DFT results

## orthorhombic-I ZrO2
HSE06 hybrid DFT results
calculated Eg (direct): 5.17 eV
experiment: ZrO2 (monoclinic, P21/c): smallest direct gap 5.3 eV (electron energy loss spectroscopy)

## Be2Si6H11 (P-1)
HSE06 hybrid DFT results
calculated Eg (direct): 3.35 eV

## LaAlN2 (P21/c)
HSEsol results
calculated Eg (direct): 3.71 eV
calculated Eg^SOC: 3.55 eV
crystal density: 5.62 g/cm3
energy relative to the most stable decomposition products: 69 meV per atom

## SiC (P-3m1)
HSE06 hybrid DFT results
calculated Eg (direct): 2.78 eV
crystal density: 3.17 g/cm3
energy relative to the most stable decomposition products: 129 meV per atom
experiment: SiC (6H, P63mc): density 3.22 g/cm³ (ceramic, hot pressed, 92% 6H with minor other polytypes, minimal porosity); SiC (cubic, F-43m): smallest direct gap 6.0 eV (300 K)

## VGa3Sb4 (P-43m)
HSE06 hybrid DFT results
calculated Eg (direct): 1.32 eV
calculated Eg^SOC: 1.28 eV

## tetragonal ordered BeSe0.5S0.5 (P-4m2)
HSE06 hybrid DFT results
calculated Eg (direct): 3.61 eV
calculated Eg^SOC: 3.28 eV

## trigonal CaMg2N2 (P-3m1)
r2SCAN meta-GGA results
calculated Eg (direct): 2.77 eV
experiment: band gap 3.2 eV (trigonal P-3m1, powder, 300 K, diffuse reflectance)

## triclinic Sn17Te7S24Cl20 (P1)
HSE06 hybrid DFT results
calculated Eg (direct): 0.21 eV

## Be3SeS2 (Cmc21)
HSE06 hybrid DFT results
calculated Eg (direct): 4.40 eV
calculated Eg^SOC: 4.32 eV
crystal density: 3.10 g/cm3
energy relative to the most stable decomposition products: 15 meV per atom

## orthorhombic Li2Ge2S5 (Imm2)
HSE06 hybrid DFT results
calculated Eg (direct): 2.31 eV
calculated Eg^SOC: 2.31 eV

## LaCu2O4 (C2/m)
r2SCAN+U results
calculated Eg (direct): 0.80 eV

## orthorhombic Cs3CuGeTe4 (P212121)
HSE06 hybrid DFT results
calculated Eg (direct): 1.63 eV
calculated Eg^SOC: 1.45 eV

## monoclinic AgCuHgZnBr6 (C2)
r2SCANh results
calculated Eg (direct): 1.98 eV
crystal density: 5.31 g/cm3
energy relative to the most stable decomposition products: 16 meV per atom

## LiMg4Ru2H13 (P63/mmc)
HSE06 hybrid DFT results
calculated Eg (direct): 4.53 eV
calculated Eg^SOC: 4.49 eV

## monoclinic Bi3S4Cl (P21/m)
r2SCAN meta-GGA results
calculated Eg (direct): 1.72 eV

## tetragonal MgGeWO6 (P42nm)
r2SCAN+U results
calculated Eg (direct): 2.51 eV

## monoclinic Mg2CrH6 (C2/c)
HSE06 hybrid DFT results
calculated Eg (direct): 1.45 eV

## LiTe3 (C2), no spin
r2SCAN+rVV10 results
calculated Eg (direct): 0.97 eV

## triclinic Y4CoSc3W4O24 (P1)
HSE06 hybrid DFT results
calculated Eg (direct): 3.73 eV
calculated Eg^SOC: 3.68 eV

## Ac2BeO4 (P21/c)
r2SCAN meta-GGA results
calculated Eg (direct): 4.59 eV

## Ga6As4O15 (P-1)
HSE06 hybrid DFT results
calculated Eg (direct): 5.04 eV

## rhombohedral AgGe2SbTe4 (R-3m)
r2SCAN meta-GGA results
calculated Eg (direct): 0.60 eV

## triclinic Sn20Te9S30Cl20 (P1)
HSE06 hybrid DFT results
calculated Eg (direct): 0.43 eV

## monoclinic K2Hf3O6(O2) (P21/m)
HSE06 hybrid DFT results
calculated Eg (direct): 4.96 eV
crystal density: 6.34 g/cm3
energy relative to the most stable decomposition products: 39 meV per atom